Computed values

ZnCd5O6 (C2/m); HSE06; calculated maximum gap around the Fermi energy 1.043 eV; calculated energy gap between occupied and unoccupied states 1.043 eV [experiment: ZnCd5O6 (alloy, Fm-3m): band gap 1.09 eV (film, ARPES)]
Ga7Te10 (R32), Cr_{Te} (site 5 of 5), 1 in 20; HSE06; calculated maximum gap around the Fermi energy 0.760 eV; calculated energy gap between occupied and unoccupied states 0.760 eV; total spin magnetic moment of the cell 4 Bohr magnetons; largest local magnetic moment (spin contribution) 4.159 Bohr magnetons
Ca5MnP4 (Cm), neutral Ca vacancy (site 5 of 5), 30-atom cell; B1WC (remark: not the ground state); calculated maximum gap around the Fermi energy 0.664 eV; calculated energy gap between occupied and unoccupied states 0.000 eV; total spin magnetic moment of the cell 13 Bohr magnetons; largest local magnetic moment (spin contribution) 4.205 Bohr magnetons
ZnCd2SSe2 (Pm), I_{Se} (site 3 of 4), 1 in 8; r2SCAN; calculated maximum gap around the Fermi energy 1.067 eV; calculated energy gap between occupied and unoccupied states 0.000 eV
CdAs2 (I4122); sX-LDA; calculated maximum gap around the Fermi energy 0.657 eV; calculated energy gap between occupied and unoccupied states 0.657 eV [experiment: band gap 1.0 eV (298 K)]
K2ZrF6 (C2/c), neutral Zr vacancy, 54-atom cell; HSE06; calculated maximum gap around the Fermi energy 4.135 eV; calculated energy gap between occupied and unoccupied states 4.135 eV
YGe2TaO8 (I-4m2), Zr substituting for Y, 1 in 4; HSE06; calculated maximum gap around the Fermi energy 5.022 eV; calculated energy gap between occupied and unoccupied states 0.000 eV; total spin magnetic moment of the cell 0.999 Bohr magnetons; largest local magnetic moment (spin contribution) 0.201 Bohr magnetons
ordered Mg0.125Hg0.5Zn0.375S (P3m1), neutral v_{Hg} (site 4 of 4), 48-atom cell; PBEsol; calculated maximum gap around the Fermi energy 0.377 eV; calculated energy gap between occupied and unoccupied states 0.000 eV